Calculated properties

Within MACE-MPA-0 (machine-learned potential), SrZn3O4 in Pm-3m is found to have a bulk modulus of 138 GPa.

Within PET-OMAD-S (machine-learned potential), Al3Ir2Mg3Rh in P-62m, #189 is found to have a formation energy of -0.54 eV per atom.

Ga2SeTe2 in Imm2, #44 was studied in DFT (PBEsol), where its elastic Debye temperature equals 193.3 K.

Within DFT (PBEsol), HfO8TiZr2 in C222, #21 is found to have a formation energy of -3.38 eV per atom.

Within AM05, α′-Ag3In in Pm-3m, #221 is found to have a density of states within about 0.2 eV of the Fermi level of 0.295 states/eV per atom and a mean Fermi velocity of 12.24 10⁵ m/s.

Within hybrid DFT (HSE06), CaAl3Ge in Cm is found to have a calculated band gap of 0.00 eV.

Within r²SCAN+D3(BJ), AlInS6Si2 in Cm, #8 (uniaxial strain ∥ [100]: -1.2%) is found to have a lattice constant a of 11.98 Å, a lattice constant b of 3.468 Å, a lattice constant c of 10.01 Å, a density of 3.118 g/cm³, a mean distance to the nearest neighbour of 2.212 Å and a shortest distance from In to its first shell of neighbours of 2.648 Å.

Within mBEEF, AsBa4Mg2Sb3 in Cm, #8 is found to have a volume of 37.2 Å³ per atom.

Within HSE03, RhTi3Zn2 in P4mm, #99 is found to have a volume of 15.3 Å³ per atom.

Cu2ZnZrSe4 in I-42m (+4.5% shear strain between [001] and [100]) was studied in DFT (r2SCAN) (remark: without LO-TO splitting), where its highest zone-center phonon frequency equals 262 cm⁻¹.

In experiments on LiBO2 (P21/c), the volume is 9.26 Å³/atom (diffraction). Within DFT (r2SCAN), LiBO2 (lithium metaborate) in I-42d, #122 is found to have a volume of 7.1 Å³ per atom.

Within DFT (r2SCAN), Ca2SiS4 in Ama2 is found to have a static dielectric constant of 11.5.